With HSE06@PBE, we obtain for ordered W0.5Mo0.5SSe [P-3m1] (+1% strain along [1-100], no Poisson relaxation) a calculated energy band gap of 0.9 eV. When W0.5Mo0.5SSe (alloy, P63/mmc) is measured, the optical gap is 1.74 eV (nanostructure, UV-Vis absorbance).
Calculations on CaMg14Nb [P-6m2] ((0001) biaxial strain, ε = +0.8%) with GGA-PBEsol yield a calculated energy band gap of 0.0 eV.
Calculations on GeSi5 [P3m1] ((0001) biaxial strain, ε = -2%) with GFN1-xTB (tight binding) yield a calculated energy band gap of 0.3 eV.
Calculations on TeSe5 [C2] ((010) biaxial strain, ε = +1.5%) with r²SCAN yield a calculated energy band gap of 0.4 eV.
With GW (G₀W₀@PBE), we obtain for ordered Al0.5Ga0.5N [P3m1] ((11-20) biaxial strain, ε = -2%) a calculated energy band gap of 4.5 eV.
With HSE06@PBE, we obtain for m-hafnium(IV) oxide (under uniaxial strain of -1% in the [010] direction) a calculated energy band gap of 5.9 eV. In the lab, unstrained HfO2 (monoclinic, P21/c) shows a band gap of 5.8 eV.
Calculations on MgSiN2 [P3m1] (at 3 GPa) with rSCAN yield a calculated energy band gap of 1.9 eV. Experimentally, MgSiN2 (Pna21) at ambient pressure has a band gap of 5.6 eV (X-ray emission and absorption).
Calculations on ordered In0.25Ga0.25Sc0.5N [R3m] with LAK yield a calculated energy band gap of 1.9 eV.
Calculations on BaSrHf2O6 [I-42m] with HSE06@PBE yield a calculated energy band gap of 5.6 eV.
Calculations on ordered In0.5GaAl0.5S3 [R3] with HSE06@PBE yield a calculated energy band gap of 1.5 eV.
Calculations on Pb2ZrSnO6 [P4/mmm] with r2SCANh yield a calculated energy band gap of 3.6 eV.
With GGA-PBE, we obtain for Cd3MnO4 [Pm-3m] a calculated energy band gap of 0.0 eV.
With HSE06@PBE, we obtain for a sheet of gallium monotelluride (keeping the GaSe lattice) a calculated energy band gap of 1.3 eV.
With HSE, we obtain for K2VNbO6 [Fm-3m] a calculated energy band gap of 1.7 eV.
With GGA-PBEsol, we obtain for BaSrTi2O6 [I4mm] (+2% biaxial strain in the (100) plane) a calculated energy band gap of 1.8 eV. In the lab, BaSrTi2O6 (alloy, Pm-3m) shows a band gap of 3.46 eV (film, optical absorption edge).
Calculations on ordered ZnS0.5Se0.5 [P3m1] (12% unlike-species pairs, P3m1 ordering) with PBE0@PBE yield a calculated energy band gap of 3.0 eV.
Calculations on ordered In0.75Ga0.25Se [P3m1] (under uniaxial strain of -2.4% in the [1-100] direction) with HSE06@PBE yield a calculated energy band gap of 1.1 eV.
With mBJ, we obtain for In3Ga2AlSb6 [C222] a calculated energy band gap of 0.6 eV.
Calculations on ordered CuIn0.5Ga0.5O2 [Pmma] (under uniaxial strain of +3% in the [001] direction) with GGA-PBE yield a calculated energy band gap of 0.3 eV.
With HSE06@PBE, we obtain for ordered In0.5Al0.5Sb [R3m] (+6.75% shear, axes [1-100] and [0001]) a calculated energy band gap of 0.5 eV.
Calculations on MgAgAs-type ScAuSn (+3% strain along [001], no Poisson relaxation) with RPBE (remark: doubtful: the gap is so narrow that the bands may be crossed or inverted) yield a calculated energy band gap of 0.1 eV.
Calculations on InGaO3 [I4/mcm] with GGA-PBEsol yield a calculated energy band gap of 0.5 eV. In the lab, InGaO3 (β-Ga2O3 type, C2/m) shows a band gap of 3.3 eV (approximate).
With HSEsol, we obtain for matlockite-type BaFI [P4/nmm] (under uniaxial strain of -0.75% in the [110] direction) a calculated energy band gap of 5.0 eV.
With HSE06@PBE, we obtain for IrPS [Pmn21] a calculated energy band gap of 2.0 eV.